Simulation summary

DFT (r2SCAN) predicts that ordered Ge0.8Sn0.2S0.6Se0.4 (Imm2) (remark: doubtful: it relaxed to a cell whose proportions differ from the given one's by over 8%) has an average volume per atom of 23.0 A^3/atom.

PBEsol+SOC gives Be2CdHgTe4 (I-4) a wavenumber of the lowest-lying optical phonon at the Brillouin zone centre (negative if imaginary) of 39.96 cm-1.

MACE-MPA-0 (machine-learned potential) gives K5Li3O4 (P-43m) an average volume per atom of 18.5 A^3/atom.

PET-OMAD-S (machine-learned potential) predicts that AlInGa4P4Sb2 (P1) has an aggregate compressional wave velocity VP of 4.908 km s⁻¹, an aggregate shear-wave velocity VS of 2.750 km s⁻¹ and an elastic Debye temperature θD of 318.4 K.

SevenNet-0 (machine-learned potential) gives Sc2SnP (R-3m) a formation energy of -1.13 eV atom⁻¹.

rev-vdW-DF2 gives LiMgPtAs (F-43m) a DOS within ~0.2 eV of EF of 0.154 states/eV per atom and a ⟨vF⟩ of 6.244 10⁵ m/s.

LDA (VWN) gives NbIn2 (P4/mmm) a DOS within ~0.2 eV of EF of 0.403 states/eV per atom and a ⟨vF⟩ of 5.575 10⁵ m/s.

hybrid DFT (HSE06) gives ordered Mg0.5Zn0.5S (I-42d) a lattice constant a of 5.554 Å, a lattice constant c of 11.06 Å, a ρ_calc of 2.996 g/cm³, an average nearest-neighbor distance of 2.380 Å, a d_min(S–first shell) of 2.359 Å and a longest S bond length in the first coordination shell of 2.445 Å.

PET-MAD-S 1.6 (machine-learned potential) gives SrPb3Se4 (Cmmm) (remark: without LO-TO splitting) a highest phonon wavenumber at q = 0 (without LO–TO splitting) of 149 cm-1.

optPBE-vdW gives HfTiAu2 (P4mm) an average volume per atom of 18.5 A^3/atom.

DFT (r2SCAN) predicts that ordered Ba0.5Sr0.5CuSF (P4mm) (+3.6% shear strain between [110] and [001]) has an εs of 13.0.

SevenNet-0 (machine-learned potential) gives CoPt8 (I4/mmm) (+1.5% biaxial strain in the (001) plane) a wavenumber of the lowest-lying optical phonon at the Brillouin zone centre (negative if imaginary) of 38.71 cm-1.

WC predicts that Li2NiO2 (P-3m1) has an average volume per atom of 8.4 A^3/atom. In experiments on Li2NiO2 (Immm), the volume is 9.39 Å³/atom (diffraction).

DFT (r2SCAN) predicts that V3Mo2 (R-3m) (-2.25% uniaxial strain along [0001], other dimensions held) has a DOS within ~0.2 eV of EF of 0.879 states/eV per atom, a strain energy per atom of 6.667 meV/atom and a uniaxial normal stress (compression negative) of -6.516 GPa.

AM05 predicts that Ag2TeF6 (P-31m) has a wavenumber of the lowest-lying optical phonon at the Brillouin zone centre (negative if imaginary) of -87.57 cm-1.

DFT (r2SCAN) gives ordered W0.75Mo0.25 (Fm-3m) (remark: doubtful) a DOS within ~0.2 eV of EF of 0.423 states/eV per atom.

DFT (r2SCAN) predicts that WTiO4 (Imm2) has a formation energy of -2.45 eV atom⁻¹.

PBEsol on HSE06 bands+SOC gives indium gallium zinc oxide (InGaZnO4) (R3m) an electron mobility averaged over all directions at 300 K of 331.9 cm2/V·s, a basal-plane electron mobility at 300 K of 350.8 cm2/V·s, a c-axis electron mobility at 300 K of 294.0 cm2/V·s, an average electron mobility in the strained plane at 300 K of 350.8 cm2/V·s and an electron mobility μ⊥ (perpendicular to the strained plane, T = 300 K) of 294.0 cm2/V·s. Measurements on InGaZnO4 (amorphous) find an electron mobility of 19 cm²/(V s) (Hall mobility, high-quality film, annealed at 400 C), an electron mobility of 20.8 cm²/(V s) (7.7e+19 carriers per cm³, 298 K, Hall mobility, n-type, nominal target composition, film Zn content differs, van der Pauw) and an electron mobility of 15 cm²/(V s) (Hall mobility, high-quality film, as deposited, 3-5e19 carriers per cm3).

DFT (r2SCAN) gives ordered In0.25Ga0.75P0.25Sb0.5As0.25 (Pmm2) (-3% uniaxial strain along [001], other dimensions held) a calculated bandgap energy of 0.33 eV.

PBEsol+D3(BJ) predicts that Cs2SrMg2S4 (C2/m) (-0.8% biaxial strain in the (001) plane) has an average volume per atom of 27.1 A^3/atom.

hybrid DFT (HSE06) gives Ca4Ga6O13 (I-43m) (on the lattice of Ca4Al6O13) (remark: without LO-TO splitting) a highest phonon wavenumber at q = 0 (without LO–TO splitting) of 796 cm-1.

rVV10 predicts that magnesium gallium selenide (MgGa2Se4) (R-3m) has a formation energy of -0.75 eV atom⁻¹.

LDA+SOC gives LaRu2SiAs (I4mm) (+0.5% biaxial strain in the (001) plane) a DOS within ~0.2 eV of EF of 0.456 states/eV per atom.

PET-OMat-S (machine-learned potential) gives ScNi2P2 (P-3m1) a wavenumber of the lowest-lying optical phonon at the Brillouin zone centre (negative if imaginary) of 127.2 cm-1.

DFT (r2SCAN) predicts that ordered Cd0.75Zn0.25Se0.5Te0.5 (R3m) has a CBM effective mass of 0.09 mₑ.

r2SCAN+SOC predicts that PdCd2Au (Fmmm) has an average volume per atom of 17.7 A^3/atom.

DFT (r2SCAN) predicts that MgPt2Zn2Ga2 (R-3m) has a basal-plane ρe-ph at 300 K of 6.274 uOhm cm, a c-axis electron-phonon resistivity at 300 K of 34.44 uOhm cm, an electron-phonon mass enhancement parameter λ of 0.358 and a mean free path le of conduction electrons at 300 K of 14.95 nm.

SevenNet-l3i5+D3(BJ) (machine-learned potential) predicts that CaSb2S4 (R-3m) has an arithmetic mean of the Voigt and Reuss shear moduli of 23.73 GPa, a Hill-averaged Young's modulus of 60.96 GPa, a C11 of 89.36 GPa, a C12 of 33.48 GPa, a C13 of 33.18 GPa and a C33 of 56.26 GPa.

DFT (PBEsol) predicts that Pt2HfGe2 (I4/mmm) has a DOS within ~0.2 eV of EF of 0.524 states/eV per atom.

GAM gives Pb3CdTe2S2 (Pmmm) a maximum zone-centre vibrational frequency of the computational cell of 140.1 cm-1.

DFT (LDA) predicts that VNbC2 (Pmm2) has a DOS within ~0.2 eV of EF of 0.956 states/eV per atom and a ⟨vF⟩ of 2.660 10⁵ m/s.

MACE-MPA-0 (machine-learned potential) predicts that SrLa (P4/nmm) has an arithmetic mean of the Voigt and Reuss shear moduli of 11.31 GPa, a Hill-averaged Young's modulus of 28.68 GPa, a C11 of 43.19 GPa, a C12 of -0.08 GPa, a C13 of 15.69 GPa and a C33 of 38.22 GPa.